F⁻-induced Si–Ge bond scission in the SiGe model cluster SiHF2-GeH3 in water, 3 additional explicit water molecules, 1 M etchant, associative mechanism; DLPNO-CCSD(T)/CBS//B3LYP-D4 plus ωB97M-V/SMD solvation (remark: this method missed its lab check; the change with temperature is unreliable; ωB97M-V's barriers for Ge and SiGe are far above those from measured etch rates); decadic logarithm of the Eyring–Polanyi rate per bond in s⁻¹ at 80 °C with etchant at 1 mol dm⁻³ 4.1
unsupported (100) thin film of I41/amd anatase TiO2 with a thickness of 8 metal-atom layers, 2×1 supercell, 4 × (NH substituted for O) per 72 Å² cell on each surface; r²SCAN+rVV10 (remark: not checked against measurements); average bond distance in metal layer 1 counting inward from the surface (mean of top and bottom) 1.911 Å; average bond distance in metal layer 2 counting inward from the surface (mean of top and bottom) 1.960 Å; average bond distance in metal layer 3 counting inward from the surface (mean of top and bottom) 1.944 Å; average bond distance in metal layer 4 counting inward from the surface (mean of top and bottom) 1.946 Å
interstitial H near the interface of GeO2 on Ge(001), 0.8 Å into the amorphous GeO2 from interface 1, bonded to 1 O at charge +1, bonded to 1 O at charge -1, Fermi level at the VBM of Ge, against H2 molecules; HISS (remark: one site in one model; not checked against measurements); E^f (q = +1) -0.16 eV
hexafluoroacetylacetone (enol) adsorbed on diamond(100)-(2×1), with one H on each dimer atom, 0.99 intact molecules per nm²; RPBE-D3//r²SCAN+rVV10 (remark: not checked against measurements); E_ads (negative for stable adsorption) -0.39 eV
YAl3N4 (space group Cm), substitutional Cl on the N site, chemically ordered alloy, 2a site, 4 Al neighbors, mean bond length 2.02 Å; HSE06 (remark: this charge state isn't settled); minimum Cl–Al interatomic distance in charge state +2 2.41 Å; Cl displacement from the ideal lattice site, charge state +2 0.03 Å
RuAl (CsCl prototype), Σ3 (112)[1-10] symmetric tilt grain boundary, W on Al site, solute concentration at the boundary of 1 atom/0.87 nm²; RPBE (remark: not checked against measurements); Rice-Wang change in cleavage work per impurity atom (negative when embrittling), impurity at its minimum-energy site on either cleaved surface 0.26 eV
the gas-phase reaction BCl(OH)2 → B(OH)2 + Cl; a collision-limit estimate on ωB97M(2)//PBE0-D3(BJ) (remark: not checked against measurements); log10 of the upper-bound first-order rate constant (s⁻¹) in the high-pressure limit at 200 °C -39.2; log10 of the upper-bound first-order rate constant (s⁻¹) in the high-pressure limit at 300 °C -29.4; log10 of the upper-bound first-order rate constant (s⁻¹) in the high-pressure limit at 400 °C -22.5
PhSH adsorbed on bare Ru(0001), coverage 0.99 per nm², reacted: split into C6H5S (on Ru) and H (on Ru), 1 S-H bond opened; vdW-DF2 (remark: the same calculation in r2SCAN+rVV10 missed its lab check; other products may be lower); reactive chemisorption energy, gas-phase reference (negative = exothermic) -2.18 eV
gas-phase reaction Ge(tBu)Cl3 → GeCl3 + tBu; PBE0-D3(BJ); interatomic distance from germanium to the carbon atom of the leaving ligand in the reactant 1.963 Å; total Wiberg-Mayer bond index to the leaving ligand 0.81; relaxed bond stiffness (inverse compliance) of the bond being cleaved 224 N/m; Bader charge of the leaving ligand in the reactant -0.16 e; electronic dissociation energy to unrelaxed fragments 326 kJ/mol
reaction Ti(N(CH3)2)* → Ti* + N(CH3)2* on Al-terminated γ-TiAl(110); rev-vdW-DF2 (remark: this method puts whole depositions too far uphill); energy of reaction with all species adsorbed separately 0.59 eV
In2O3 (amorphous), O atom (bonded to 5 In; to 4 In without the defect; 3.62 Å from the defect) at interstitial H (charge -1; as a hydroxyl; nearest metals In at 2.6 Å, In at 2.7 Å, In at 2.8 Å, In at 2.9 Å and In at 2.9 Å); r²SCAN (remark: not checked against measurements; a learned potential made the glass; it may ionize in a larger cell; metals trap two of the electrons, and in HSE06 such forms are almost never as stable as charge +1; includes a lasting rearrangement of the glass; without the cell's charged background, about 0.2 eV higher per unit of positive charge; with the core hole its sign may differ); initial-state chemical shift of the O 1s binding energy from its mean in the defect-free film -0.15 eV; initial-state O 1s core-level binding energy shift relative to the same atom in the defect-free structure 0.57 eV
Mo adatom at a close-packed step on Mo(110) with Cu at alternate step-edge sites; RPBE (remark: the same calculation in r2SCAN+rVV10 missed its lab check on metal adatoms; the adatom is metastable, as it's lower once it enters or rearranges the surface; the added element's arrangement is assumed); adatom adsorption energy at the lower step edge, referenced to the isolated atom (negative if bound) -5.177 eV
amorphous Al2O3 with 7.2 OH per 100 Å² of surface, MoCl5 adsorbed on a full inhibitor layer of butanoic acid (bound by nPrCOOH + OH* → C4H7O2* + H2O; 4.5 per nm²), 1.11 nm² surface unit cell; r²SCAN+rVV10 (remark: one patch of a glass that a learned potential made; the slab has a lower form); d(Cl_mol···H_inh), shortest 2.89 Å; height of the precursor's Mo relative to the undisturbed layer's topmost non-H atom 1.2 Å; net Bader charge of the adsorbed molecule -0.10 e
cassiterite (SnO2), H interstitial defect; r²SCAN; Bader charge on H for defect charge state q = +1 0.62 e
amorphous InGaZnO4, In atom (neighbours O at 2.08, 2.10, 2.12, 2.18 and 2.29 Å; nearest metal Ga at 3.12 Å), defect-free, quenched sample 1; r²SCAN ΔSCF (remark: not checked against measurements; a learned potential made the glass); ΔBE(In 3d) relative to the In mean in the defect-free film -0.22 eV
the reaction Al(hfac)(CH3)* → Al(hfac)* + CH3* on Rh(211), hfac: hexafluoroacetylacetonate; optB88-vdW//rev-vdW-DF2 (remark: this method puts whole depositions too far uphill); energy of reaction with all species adsorbed separately -0.44 eV
amorphous Si3N4, surface groups: 4.3 NH2/nm² + 4.3 NH/nm², reaction [C5H7O2]* + RuCpEt(CO)2 → [C5H7O2]Ru(C5H5)Et(CO)* + CO (RuCpEt(CO)2 = dicarbonyl(cyclopentadienyl)(ethyl)ruthenium) at a full inhibitor layer of acetylacetone (enol) (bound by Hacac + NH2* → C5H7O2* + NH3; 3.4 per nm²), less one molecule per cell,, at a gas pressure of 10 Pa, in a 1.16 nm² simulation cell; transition-state theory on HSE06-D3(BJ)//r²SCAN+rVV10 (remark: not checked against measurements; an unconfirmed saddle; its edge-sharing tetrahedra may be unusually reactive; one patch of a glass that a learned potential made; the separated products may be too high; the slab has a lower form; with estimated vibrations); log10 of the net turnover frequency in s⁻¹ at 150 °C, neglecting competing reactions -22.6; log10 of the net turnover frequency in s⁻¹ at 250 °C, neglecting competing reactions -18.8; log10 of the net turnover frequency in s⁻¹ at 350 °C, neglecting competing reactions -16.2
O_i defect in amorphous In-Ga-Zn oxide, cation ratio In:Ga:Zn = 2:1:3, at a site where it rests at charge 0 as a peroxide ion, with O bonded to In at 2.16 Å, In at 2.25 Å, In at 2.29 Å, and O bonded to Zn at 2.07 Å, Zn at 2.10 Å; r²SCAN (remark: a learned potential made the glass; not checked against measurements, and a related check on crystals missed; a single hole may be bound too weakly; one site in one model; includes a lasting rearrangement of the glass; a lower form of another sort isn't counted); Ec − ε(-1/-2) 0.97 eV; ε(-1/-2) − Ev 0.16 eV
m-HfO2, substitutional La on the Hf site neighboring an O vacancy defect, charge +2, spin 1/2, on the O site with 3 Hf at a mean 2.08 Å, about C1 symmetry, nucleus: Hf with 7 O at 2.06 to 2.18 Å, 4.34 Å from the atom with the most spin; DD-PBE0 on HSE06 geometries (remark: the isotropic part lacks core polarization); ¹⁷⁷Hf isotropic hyperfine parameter a_iso 5.02 MHz; dipolar ¹⁷⁷Hf hyperfine coupling constant T (A∥ = a_iso + 2T) 1.25 MHz
gas-phase dissociation BEtCl → BCl + C2H5; B2GP-PLYP-D3(BJ)//ωB97X-D3(BJ) (remark: not checked against measurements); D_0 2.68 eV
NiAl (space group Pm-3m), (110) surface, unreconstructed; LDA on rescaled PBEsol geometries (remark: not checked against measurements); work function φ 4.99 eV; vs measured: work function 4.81 eV (CsCl structure (B2), (110) face, photoemission low-energy cutoff)
tetragonal (P42/nmc) Hf0.5Zr0.5O2 co-doped with Y on 12.5% and Ti on 6.25% of the cation sites, with compensating vacancies on 3.12% of the O sites, fully relaxed, single Hf13Zr13Y4Ti2O62 SQS; r²SCAN+rVV10 (remark: the tetragonal cell is distorted, and is tetragonal only on average); average AIM (Bader) charge of Y 2.25 e; average AIM (Bader) charge of Hf 2.73 e; average AIM (Bader) charge of Zr 2.69 e; average AIM (Bader) charge of Ti 2.30 e; average AIM (Bader) charge of O -1.36 e
In-Zn-O in the amorphous phase (In:Zn at. ratio 1:1), Zn atom (bonded to 3 O; to 4 O without the defect; 1.59 Å from the defect) at an O vacancy (charge 0; the missing O was bonded to 2 In and 2 Zn; nearest metals Zn at 1.6 Å, In at 2.0 Å, Zn at 2.1 Å, In at 2.3 Å and Zn at 3.4 Å); r²SCAN (remark: not checked against measurements; a learned potential made the glass; it may ionize in a larger cell; with the core hole its sign may differ); initial-state chemical shift of the Zn 1s binding energy from its mean in the defect-free film 0.95 eV; initial-state Zn 1s core-level binding energy shift relative to the same atom in the defect-free structure 0.84 eV
amorphous In-Ga-Zn oxide (In:Ga:Zn = 1:3:6), H atom (neighbours Ga at 1.56 Å (which has 3 O), Zn at 2.20 Å (4 O); nearest O at 2.50 and 2.63 Å) at an O vacancy holding one H (charge -1; as H on metal; the missing O was bonded to 2 Ga and 2 Zn; nearest metals Ga at 1.8 Å, Ga at 2.2 Å, Zn at 2.4 Å, Zn at 2.6 Å and Zn at 2.9 Å); HSE06 on r²SCAN geometries (remark: such values missed their lab check, which had only other elements; a learned potential made the glass; metals trap two of the electrons, and in HSE06 such forms are almost never as stable as charge +1); ²H NMR quadrupolar coupling parameter C_Q 0.076 MHz; ηQ 0.15
CaAuIn2 (space group Cmcm), r²SCAN geometry, a < c < b setting; HSE06; resistivity–mean free path product for transport along a, constant-λ approximation 17.0 ×10⁻¹⁶ Ω m²; ρ₀λ product along b (constant mean free path approximation) 23.3 ×10⁻¹⁶ Ω m²; resistivity–mean free path product for transport along c, constant-λ approximation 21.8 ×10⁻¹⁶ Ω m²; ρλ product (constant mean free path, from the direction-averaged conductivity) 20.3 ×10⁻¹⁶ Ω m²
Cu native-oxide surrogate, Cu2O(100) with 5.6 bridging OH per square nanometer, reaction CoCp(CO)2 → Co(C5H5)(CO)* + CO (CoCp(CO)2 = dicarbonyl(cyclopentadienyl)cobalt), 1.43 nm² surface unit cell; r²SCAN+rVV10 (remark: this method missed its lab check on barriers; a structure isn't fully relaxed); activation barrier from the adsorbed state 1.01 eV; transition-state energy relative to the separated reactants 0.21 eV
alpha-quartz SiO2 (space group P3221), B on Si's site next to S on O's site, charge -1, C1 symmetry, local vibrational mode: the 2nd highest of 2, in a phonon gap; r²SCAN (remark: its lab check passed, but had no case like this; may lie within the host's longitudinal optical band); harmonic frequency 909 cm-1; ω_harm (defect B: ¹¹B → ¹⁰B) 931 cm-1
cubic ZnSe, substitutional As on the Se site; DD-RSH-CAM (remark: a lower state may be missing; a further charge may be stable; this method missed its lab check); highest stable charge state 1 e; q_min (lowest stable charge state) -1 e
interstitial Al in amorphous Cu50Ta50, initially placed in the largest voids and relaxed, averaged over sites; RPBE on r²SCAN geometries (remark: the same calculation in r2SCAN missed its lab check; a learned potential made the glass; single hops understate the barrier to diffusion); lowest single-hop migration barrier 1.01 eV
4H-SiC, Ti interstitial defect, 4H stacking, Q = +3 e, electron spin 1/2, symmetry ≈ Cs; r²SCAN on HSE06 geometries (remark: a mean over unlike nuclei or directions); summed spin population Σρ(C) 0.26 electrons; summed spin population Σρ(Si) 0.15 electrons; summed spin population Σρ(Ti) 0.60 electrons
aqueous cleavage of the Sb-O bond of Sb(OH)2-OSb(OH)2 (a cluster model of the native oxide of a III-V compound of Sb) by HCl, explicit solvation by 3 extra waters, 1 molar etchant in preassociated form, associative channel; ωB97M-V/C-PCM//B3LYP-D4 (remark: this method missed its lab check; the change with temperature is unreliable); log10 of the Eyring rate constant per bond (s⁻¹) at 80 °C and 1 M preassociated etchant 7.9
Ge (Fd-3m) doped with 0.463 at.% substitutional Ga (2.0×10²⁰ cm⁻³), periodic array of neutral dopants, at the undoped r2SCAN lattice, conduction band edge taken at L; r²SCAN (remark: not checked against measurements); SOC-induced change in E_VBM − EF (undoped host, rigid-band approximation, same hole concentration) 0.084 eV